Calculated properties

Within GGA-PBE, Ca2RuO4 (I4/mmm) is found to have a density of 4.559 g/cm³, a mean distance to the nearest neighbour of 2.044 Å, a lattice constant a of 3.819 Å, a lattice constant c of 12.25 Å and a mean distance from the Ca site to its 9 nearest neighbours of 2.629 Å.

wurtzite GaP (P6_3mc) was studied in revPBE, where its computed band gap equals 1.46 eV. Experimentally, GaP (P63mc) has a band gap of 2.19 eV (nanostructure, film, 10 K, photoluminescence excitation).

FeCo5Pt6 (Cmmm) was studied in EAM (force field) (remark: without LO-TO splitting), where its highest zone-center phonon frequency equals 243 cm⁻¹.

Within GGA-PBEsol, SnO2 (P3_121) is found to have a computed band gap of 1.70 eV. When SnO2 (tetragonal) is measured, the band gap is 3.6 eV (bulk value).

Within DFT-LDA, a free-standing 2D crystal of SnBi2Te4 is found to have an ionization potential of 5.20 eV.

Within DFT-LDA, ordered In0.75Al0.25P0.25As0.75 (R3m) (-0.75% biaxial strain in the (0001) plane) is found to have a mean electron effective mass of 0.03 electron masses.

TiPtPd2Si4 (Pm) (-3% uniaxial strain along [010], other dimensions held) was studied in GGA-PBEsol, where its density of states within about 0.2 eV of the Fermi level equals 0.568 states/eV per atom, its energy relative to the unstrained cell equals 7.908 meV/atom and its uniaxial stress, positive in tension equals -5.512 GPa.

Within DFT-LDA, Ag3In2Sn (P4/mmm) (+1.5% uniaxial strain along [100]) is found to have a density of states within about 0.2 eV of the Fermi level of 0.364 states/eV per atom and a uniaxial stress, positive in tension of 0.555 GPa.

Within GGA-PBEsol, WTiN (Pmn21) is found to have a volume of 11.8 Å³ per atom.

ordered Sb2S1.5Te1.5 (C2/m) (-2% biaxial strain in the (001) plane) was studied in r²SCAN+D3(BJ), where its volume equals 28.4 Å³ per atom.

Fe5B2Si (I4/mcm) (+1.5% uniaxial strain along [001]) was studied in GGA-PBEsol, where its net magnetic moment equals 1.09 μB per atom. Measurements on Fe5B2Si (I4/mcm) find a net moment of 1.13 μB/atom (at 5 K, from the magnetisation in 5 T, on a polycrystal).

PtAuAg2Zn4 (Pmmm) was studied in GGA-PBEsol, where its density equals 12.08 g/cm³, its mean distance to the nearest neighbour equals 2.684 Å, its lattice constant a equals 3.491 Å, its lattice constant b equals 5.838 Å, its lattice constant c equals 5.865 Å and its mean distance from the Ag site to its 12 nearest neighbours equals 2.794 Å.

InI (P6_3/mmc) was studied in PBE0, where its computed band gap equals 3.38 eV.

FeAsCl (Pmn21) was studied in GGA-PBEsol, where its lattice constant a equals 3.390 Å, its lattice constant b equals 5.722 Å, its lattice constant c equals 4.855 Å, its density equals 5.862 g/cm³, its mean distance to the nearest neighbour equals 2.250 Å and its shortest distance from Cl to its first shell of neighbours equals 2.275 Å.

ZrGe3O8 (Pmmm) was studied in SevenNet-0 (machine-learned potential), where its volume equals 10.7 Å³ per atom.

ScTaNb2Mn2 (Imm2) was studied in GGA-PBEsol, where its longest distance from Ta to its first shell of neighbours equals 3.163 Å.